DFT results

crystal, symmetry, system, experiment, method, volume [Å³ per atom]
Sc3SnB5, P-6m2, -, -, DFT (PBE), 12
NaCu3S2, Cmme, -, -, HSE06 hybrid DFT, 17
AgRhP2S6, P-31c, -, -, r²SCAN+rVV10, 20
Mg2FeTiO6, R3, -, -, DFT (PBE), 10
LiNiAl2, Fm-3m, -, -, DFT (PBE), 13
Ti3Fe3CoAl, R3m, -, -, r2SCAN meta-GGA, 12
Ca2FeO3Br, P4/nmm, -, -, r²SCAN+rVV10, 15
BaMnO2, Cmce, -, -, r²SCAN+U, 17
BaHf(BO3)2, R-3m, -, "BaHf(BO3)2 (R3c): volume 13.00 Å³/atom (295 K, diffraction)", DFT (PBE), 13
Pt2InSn, P-6m2, -, -, r2SCAN meta-GGA, 20
NiF3 (nickel trifluoride), R-3, -, -, r²SCANh, 11
Ni2Si (dinickel silicide), Cmc21, -, Ni2Si (P63/mmc): volume 10.51 Å³/atom (diffraction), r2SCAN meta-GGA, 11
NaIr(SO4)2, C2/m, -, -, r2SCAN meta-GGA, 12
Sr2RuSi3, Fmmm, -, -, DFT (PBE), 24
BaAlReO6, P312, ISPIN = 1, -, r2SCAN meta-GGA, 14
Sr2AgFeO6, I4/m, -, -, r²SCAN+U, 12